[r2SCAN] Au4In3Sn5 (P21): shear modulus = 18 GPa, Young's modulus = 50 GPa
[r2SCAN] CuRuF8 (P-1): net magnetic moment = 0.00 μB/atom
[a learned potential, on a structure that the potential relaxed and DFT didn't] LiOsO4 (C2/m): volume by a learned potential, on a structure that it relaxed and DFT didn't = 10.36 Å³ per atom, formation energy by a learned potential, on a structure that it relaxed and DFT didn't = -1.218 eV per atom, energy above rivals by a learned potential, on a structure that it relaxed and DFT didn't = 54 meV per atom
[r2SCAN] Ra2PbMoO6 (I4/m): computed band gap = 1.55 eV
[r²SCAN+rVV10] Cs2AuP7 (P1): formation energy = -0.34 eV/atom
[r2SCAN] CuInGaO4 (R3m): formation energy = -1.55 eV/atom
[r²SCAN+U] alpha-vanadyl sulfate (remark: the magnetic order is undecided): net magnetic moment = 0.14 μB/atom
[derived from a Pourbaix diagram (r²SCAN+U, with tabulated energies of ions and oxides)] BaMn2O3 (Immm): largest driving force per Mn atom to decompose in water at pH 0 from 1.23 to 1.8 V = 4.34 eV
[r2SCAN] Rh3Zn4 (I4/mmm): net magnetic moment = 0.00 μB/atom
[PBE] Ta3Rh4Sn (P4/mmm): net magnetic moment = 0.00 μB/atom
[PBE] EuGd2O4Br (P4/mmm): formation energy = -2.98 eV/atom
[r2SCAN] CeNi2GeP (I4mm): density = 7.75 g/cm³, energy above competing phases = 50 meV/atom, cohesive energy = 5.00 eV/atom, states at Fermi level = 0.66 per eV per atom
[r2SCAN] Ca2PdPt2Be (C2/m): volume = 17.3 Å³/atom
[PBE] V2BO4 (Imm2), spin polarization neglected: volume = 8.2 Å³/atom
[HSE06] K2SiSe3 (C2/m): computed band gap = 2.80 eV
[r2SCAN] KRhTe2 (R-3m): volume = 28.1 Å³/atom
[PBEsol+DMFT at 600 K with a fixed double counting, paramagnetic] Mn3Zn2 (I4/mmm), double counting: fixed, kelvin: 600: paramagnet's gap by DMFT = 0.0 eV, paramagnet's largest lasting local moment along one axis by DMFT = 3.3 μB, largest instantaneous local moment along one axis by DMFT = 3.46 μB
[r²SCAN+D4] Te6Br2Cl2 (P-1): net magnetic moment = 0.00 μB/atom
[r²SCAN+rVV10] spinel cadmium manganite: net magnetic moment = 0.00 μB/atom
[r2SCAN] Ti2AgC (P6_3/mmc): largest atomic moment = 0.11 μB, magnetisation = 0.11 T, size of the spin polarisation at Fermi level = 32 %, lead of parallel spins over the best other order = 6 meV per magnetic atom
[r2SCAN] YMn2Ge2 (I4/mmm): shear modulus = 52.1 GPa, Young's modulus = 130 GPa
[r²SCAN+U] Cr2VO7 (P1): density = 3.42 g/cm³, energy above competing phases = 27 meV/atom
[r²SCAN+rVV10] K2HfI6 (C2/m): volume = 40.7 Å³/atom
[r²SCAN+U] Na4Ni2Sn5O14 (C2): net magnetic moment = 0.00 μB/atom
[r2SCAN] L12 ScIr3 (Pm-3m): Young's modulus = 318 GPa
[r2SCAN] cesium tin bromide (P-1): formation energy = -1.35 eV/atom
[r2SCAN] V2WO6 (P4_2/mnm): density = 6.69 g/cm³, energy above competing phases = -24 meV/atom, cohesive energy = 6.36 eV/atom; vs lab value: density = 6.64 g/cm³ (trirutile, powder, X-ray density)
[PBE] MnZn3 (P4/mmm): net magnetic moment = 0.00 μB/atom
[PBE] GdCrF6 (Fm-3m): formation energy = -3.35 eV/atom
[PBE] huntite-type gadolinium aluminum borate: largest atomic moment = 6.83 μB, magnetisation = 0.44 T, lead of parallel spins over the best other order = 0.0 meV per magnetic atom
[r2SCAN] FeRuTe4 (P2/m): volume = 22.2 Å³/atom
[r2SCAN] Li10Cu2O7 (I-4m2): density = 3.16 g/cm³, cohesive energy = 3.97 eV/atom